Calculated properties

monoclinic LaTaO4 (P21/c) | SevenNet-0 (machine-learned potential) | volume 14.0 A^3/atom [lab value: volume = 13.59 Å³/atom (diffraction)]